formula & space group & case & method & remark & result & observed \\
\hline
tetragonal RhPt & I41/amd, No. 141 & - & r²SCAN & - & lattice constant a 3.867 angstrom; unit-cell parameter c 7.756 angstrom; density 17.06 g/cc; mean distance to the closest neighbouring atom 2.735 angstrom & - \\
tetragonal Cs2SbOCl5 & I4mm, No. 107 & - & HSE06 & - & calculated direct gap E_g,dir 2.893 eV & - \\
orthorhombic BeHgS2 & Pmc21, No. 26 & - & HISS & - & calculated bandgap energy 2.56 eV & - \\
monoclinic Ga3AlNSb2As & Pm, No. 6 & - & optB88-vdW & doubtful: it includes the strain energy of another functional's geometry & enthalpy of formation -0.20 eV per atom & - \\
SrCaAgP & F-43m & - & AM05 & - & Hill shear modulus 26.38 GPa; E_VRH 66.52 GPa; C11 98.69 GPa; C12 20.18 GPa; C44 20.12 GPa; Poisson's ratio (Hill) 0.261 & - \\
trigonal CaNi2AgZn2 & P-3m1, No. 164 & - & r²SCAN & - & enthalpy of formation -0.10 eV per atom & - \\
ScSeCl & Pmmn & - & LDA & - & enthalpy of formation -2.02 eV per atom & - \\
LaIrRh & Imma & - & PBEsol & without LO-TO splitting & highest-frequency Γ mode without LO–TO splitting 228 cm-1 & - \\
orthorhombic TaCoNi2 & Fmmm, No. 69 & - & LDA & - & DOS near E_F (about ±0.4 eV) 1.096 states/eV per atom & - \\
cubic MgHfCoGa & F-43m, No. 216 & - & PBEsol & without LO-TO splitting & highest-frequency Γ mode without LO–TO splitting 291 cm-1 & - \\
TiCu5 & F-43m & - & MACE-MPA-0 (machine-learned potential) & - & Hill shear modulus 62.36 GPa; E_VRH 162.2 GPa; C11 202.0 GPa; C12 101.9 GPa; C44 72.25 GPa; Poisson's ratio (Hill) 0.300 & - \\
trigonal InAl3N2As2 & P3m1, No. 156 & - & PBEsol & - & enthalpy of formation -0.37 eV per atom & - \\
hexagonal Ni6CoSb & P-6m2, No. 187 & - & r²SCAN & without LO-TO splitting & highest-frequency Γ mode without LO–TO splitting 288 cm-1 & - \\
tetragonal SrMgO2 & P4/nmm, No. 129 & - & vdW-DF3-opt2 & without LO-TO splitting & highest-frequency Γ mode without LO–TO splitting 620 cm-1 & - \\
orthorhombic TaVW2 & Imm2, No. 44 & cell parameters taken from TaNbW2 & MS2 & - & DOS near E_F (about ±0.2 eV) 0.861 states/eV per atom; mean magnitude of the group velocity on the Fermi surface 4.502 10⁵ m/s & - \\
monoclinic In2Ga2NSb3 & Cm, No. 8 & P = 3 GPa & HSE06 & - & V/N 25.0 Å³ per atom & - \\
orthorhombic CuPtSn8 & C222, No. 21 & - & HSE06 & - & calculated bandgap energy 0.00 eV & - \\
Hf2Co4AgAu & I4/mmm & - & PET-OMat-S (machine-learned potential) & - & enthalpy of formation -0.19 eV per atom & - \\
triclinic Ge4RuP4 & P1, No. 1 & -3% biaxial strain parallel to (001) & r²SCAN & - & calculated bandgap energy 1.32 eV & - \\
trigonal Pt2PdAu3 & P-3m1, No. 164 & - & EAM (force field) & - & Debye temperature Θ_D from the average sound velocity 185.7 K & - \\
rhombohedral Pb4Ge3Sn & R3m, No. 160 & - & PBEsol & - & calculated bandgap energy 0.00 eV & - \\
monoclinic NaHTe & P21/m, No. 11 & - & LDA & - & V/N 21.6 Å³ per atom & - \\
orthorhombic Mo3Rh5 & Amm2, No. 38 & - & r2SCAN-L & - & DOS near E_F (about ±0.4 eV) 0.832 states/eV per atom & - \\
monoclinic Cs4H4TeSSe2 & Cm, No. 8 & - & HSE06 & - & V/N 36.1 Å³ per atom & - \\
trigonal Ge6SSe4Te & P3m1, No. 156 & - & PET-OMat-S (machine-learned potential) & - & V/N 24.2 Å³ per atom & - \\
tetragonal Zr3Pd2Zn & P4mm, No. 99 & - & r²SCAN & - & enthalpy of formation -0.51 eV per atom & - \\
cubic LiPdGa2 & Fm-3m, No. 225 & - & AM05 & - & DOS near E_F (about ±0.2 eV) 0.225 states/eV per atom; mean magnitude of the group velocity on the Fermi surface 10.68 10⁵ m/s & - \\
rhombohedral BaSrAsI & R3m, No. 160 & under biaxial strain of +1.6% in the (11-20) plane, other dimensions fixed & r²SCAN & - & energy relative to the unstrained structure 3.822 meV per atom; average of the two in-plane principal stresses (tension taken as positive) 0.942 GPa & - \\
rhombohedral ZrTeHI & R3m, No. 160 & - & r2SCAN+D3(BJ) & - & wavenumber of the lowest-lying optical phonon at the Brillouin zone centre (negative if imaginary) 92.62 cm-1 & - \\
Ag2ZnSiO4 & I-4 & - & HSE06 & - & V/N 13.1 Å³ per atom & Ag2ZnSiO4 (Pc): volume 12.98 Å³/atom (diffraction) \\
monoclinic PdTeO3 & P21/m, No. 11 & -1% biaxial strain parallel to (001) & rVV10 & without LO-TO splitting & highest-frequency Γ mode without LO–TO splitting 614 cm-1 & - \\
tetragonal CsKNa2S2 & P4mm, No. 99 & - & MGGAC & - & CBM effective mass 0.35 m₀ & - \\